Calculated properties

At the PBEsol+DMFT level, strontium palladium bromide (SrPdBr6) in R-3 shows a calculated electronic band gap of 1.22 eV.
At the DFT (PBEsol) level, intermetallic SrNi2Cd in R-3m (remark: doubtful) shows a mean magnitude of the group velocity on the Fermi surface of 4.753 10⁵ m/s.
At the PET-OMAD-S (machine-learned potential) level, ordered In0.5Al0.5Sb in R3m ((0001) in-plane biaxial strain of +0.75%) shows an atomic volume of 32.1 Å³ per atom.
According to DFT (PBEsol), trigonal BaSi2 in P-3m1 (-0.75% biaxial strain in the (0001) plane) has a basal-plane ρ_e-ph at 300 K of 22.38 μΩ cm, a phonon resistivity ρ_ph parallel to c at T = 300 K of 39.53 μΩ cm, a λ of 0.397 and a 300 K electron mean free path of 8.267 nm.
At the HISS+SOC level, lithium bismuth hydride (LiBiH6) in P312 shows an atomic volume of 10.6 Å³ per atom.
According to DFT (PBEsol), TlPbTeI in R3m has a softest optical mode frequency at q = 0 (negative if unstable) of 43.95 cm^-1.
According to r²SCAN+SOC, ordered Nb0.5Ta1.5Si in Fmm2 has a heat of formation of -0.63 eV per atom.
At the WC level, cesium rubidium gold iodide (Cs2Rb2AuI3) in Cmmm (remark: doubtful) shows an effective mass of electrons of 0.83 m0.
According to HLE16, Rb2NbSeCl5 in I4mm (at a pressure of 2 GPa) has a mean electronic dielectric constant ε_∞ of 3.275 and a static refractive index n(0) averaged over directions of 1.810.
At the hybrid DFT (HSE06) level, In2As in P63/mmc (remark: without LO-TO splitting) shows a highest Γ-point phonon frequency of 137 cm^-1.
According to DFT (PBEsol), gallium aluminum phosphide (Ga5AlP6) in P3m1 has a softest optical mode frequency at q = 0 (negative if unstable) of 49.61 cm^-1, a mean electronic dielectric constant ε_∞ of 10.22, a static refractive index n(0) averaged over directions of 3.197 and an optical anisotropy Δn (n_e − n_o) of -0.011.
At the PET-OMAD-S (machine-learned potential) level, hexagonal Ni3Sn (remark: without LO-TO splitting) shows a highest Γ-point phonon frequency of 272 cm^-1.
According to hybrid DFT (HSE06), lanthanum silver silicide (LaAg3Si) in Cm (in the unit cell of LaAg3Ga) has a density of states within about 0.2 eV of the Fermi energy of 0.345 states/eV per atom.
According to DFT (LDA), zirconium molybdenum germanide (ZrMo3Ge2) in I4mm (in the unit cell of ZrTi3Ge2) has a density of states within about 0.2 eV of the Fermi energy of 0.980 states/eV per atom.
According to BEEF-vdW, ordered TiS0.5Se1.5 in Pm has a density of states within about 0.2 eV of the Fermi energy of 0.246 states/eV per atom.
At the MS2 level, intermetallic TiAlCo2 in P4/mmm shows a density of states within about 0.4 eV of the Fermi energy of 0.330 states/eV per atom, a degree of spin polarisation around E_F of 85.90 % and a max. atomic spin moment m_s of 0.849 μB. In the lab, TiAlCo2 (Fm-3m) shows an ordered moment of 0.35 μB (for Co).
According to hybrid DFT (HSE06), hafnium gallium silicide (Hf4GaSi) in I422 (remark: doubtful: it includes the strain energy of another functional's geometry) has a heat of formation of -0.63 eV per atom.
According to MACE-MPA-0+D3(BJ) (machine-learned potential), ordered Cd0.125Mg0.875O in P3m1 has an atomic volume of 12.3 Å³ per atom.
At the hybrid DFT (HSE06) level, intermetallic WAl in Pm-3m (remark: doubtful: it includes the strain energy of another functional's geometry) shows a heat of formation of 0.46 eV per atom.
According to optB88-vdW, yttrium zirconium antimonide (YZrSb) in P4/nmm has a density of states within about 0.2 eV of the Fermi energy of 0.930 states/eV per atom.
At the vdW-DF2 level, Mg3Zn3S2Te4 in Cm shows an atomic volume of 29.9 Å³ per atom.
According to DFT (PBEsol), Sr2SbBr in I41/amd has a heat of formation of -1.54 eV per atom.
According to DFT (r2SCAN), BaSrCaFeO5 in Imm2 (at a pressure of 2 GPa) (remark: doubtful) has a net magnetization of 0.44 μ_B/atom.
At the DFT (PBEsol) level, AlZr4InC2 in P-6m2 shows a softest optical mode frequency at q = 0 (negative if unstable) of 64.60 cm^-1, a basal-plane ρ_e-ph at 300 K of 12.51 μΩ cm, a phonon resistivity ρ_ph parallel to c at T = 300 K of 71.01 μΩ cm, a λ of 0.202 and a 300 K electron mean free path of 12.11 nm.
According to DFT (PBEsol), Hf2N2S in I4/mmm has an ε(0) of 15.7.
At the HSE06+D3(BJ) level, Ti3S2Se4 in P3m1 shows a density of states within about 0.2 eV of the Fermi energy of 0.118 states/eV per atom.
At the PET-OMAD-S (machine-learned potential) level, Sn3Ge2C in I-4m2 (+1% uniaxial strain along [001]) shows an atomic volume of 23.8 Å³ per atom.
According to DFT (LDA), zinc-blende MgSe in F-43m (remark: doubtful: it includes the strain energy of another functional's geometry) has an energy per atom referenced to the NiAs-type structure of 72.61 meV atom⁻¹.
At the hybrid DFT (HSE06) level, NiRuAl2 in I-4m2 shows an atomic volume of 12.8 Å³ per atom.
According to DFT (PBEsol), Ba5RaAs3I3 in Cm has a polycrystalline transverse sound velocity of 1.663 km/s and a θ_D from elastic constants of 160.1 K.
At the HSE03 level, silver copper vanadium oxide (AgCuV2O4) in P-6m2 (remark: doubtful: it relaxed to a cell whose proportions differ from the given one's by over 8%) shows a max. atomic spin moment m_s of 1.675 μB.
According to HISS, Sr2Cr3As2O2 in I-4m2 (at a pressure of 8 GPa) has a calculated electronic band gap of 0.00 eV.